Calculated properties

## In3Se2 (Fdd2)
r²SCAN+rVV10 results
heat of formation: -0.42 eV per atom

## Ti3NbRu4 (Pmmm)
r²SCAN results
heat of formation: -0.69 eV per atom

## Ti2CrGa (P4/mmm)
r²SCAN results
heat of formation: -0.28 eV per atom

## YMgSc4Se8 (R3m)
r²SCAN+rVV10 results
heat of formation: -1.86 eV per atom

## Ta2CoRh5 (Pbam)
r²SCAN results
heat of formation: -0.56 eV per atom

## dipotassium tetrabromozincate (P21)
r²SCAN+rVV10 results
heat of formation: -1.60 eV per atom

## CaTiWO6 (P-31c)
r²SCAN results
heat of formation: -2.97 eV per atom

## K3Ce3ThSe8 (R-3m)
r²SCAN+rVV10 results
heat of formation: -2.00 eV per atom

## Tl2BiPuS4 (P2/m)
r²SCAN+rVV10 results
heat of formation: -1.01 eV per atom

## CeMgSn (Pnma)
r²SCAN results
heat of formation: -0.63 eV per atom

## ZrIn2 (I41/amd)
r²SCAN results
heat of formation: -0.40 eV per atom
experiment: formation enthalpy = -114.6 kJ/mol (298 K, drop solution calorimetry in liquid aluminium)

## SrMg2Pt4Ge4 (I-42m)
r²SCAN results
heat of formation: -0.71 eV per atom

## Rb3SnBr7 (Cm)
r²SCAN+rVV10 results
heat of formation: -1.42 eV per atom

## Hf2Ni2Bi (P4/mbm)
r²SCAN results
heat of formation: -0.37 eV per atom

## Zr5Co4Zn (P4/mmm)
r²SCAN results
heat of formation: -0.31 eV per atom

## Sc8CoAl2 (Immm)
r²SCAN results
heat of formation: -0.22 eV per atom

## In2CrZr2Se6 (C2/m)
r²SCAN+rVV10 results
heat of formation: -1.05 eV per atom

## MgCuAg2 (Fm-3m)
r²SCAN results
heat of formation: -0.04 eV per atom

## Mo2Cr21C6 (Fm-3m)
r²SCAN results
heat of formation: 0.09 eV per atom

## SrLa2Zn (P4/mmm)
r²SCAN results
heat of formation: -0.11 eV per atom

## Ca2InSbO6 (C2/m)
r²SCAN results
heat of formation: -2.41 eV per atom

## RbLiBeI4 (P21/m)
r²SCAN+rVV10 results
heat of formation: -1.15 eV per atom

## NaCu2UI8 (P-1)
r²SCAN+U results
heat of formation: -0.76 eV per atom

## C14H16N2O2 (C2/c)
r²SCAN+rVV10 results
heat of formation: -0.15 eV per atom

## K3TbY2S6 (C2/m)
r²SCAN+rVV10 results
heat of formation: -2.20 eV per atom

## La2IrZnC (P4/mmm)
r²SCAN results
heat of formation: -0.49 eV per atom

## Zr2InN (R-3m)
r²SCAN results
heat of formation: -1.19 eV per atom

## AgHgTeI (R3m)
r²SCAN+rVV10 results
heat of formation: -0.19 eV per atom

## B6C (R-3m)
r²SCAN results
heat of formation: -0.04 eV per atom

## LiPdRhF6 (P-31c)
r²SCAN results
heat of formation: -2.01 eV per atom

## KSr2TaO5 (Immm)
r²SCAN results
heat of formation: -2.99 eV per atom

## Sc5Mg4Ni (P4/mmm)
r²SCAN results
heat of formation: -0.11 eV per atom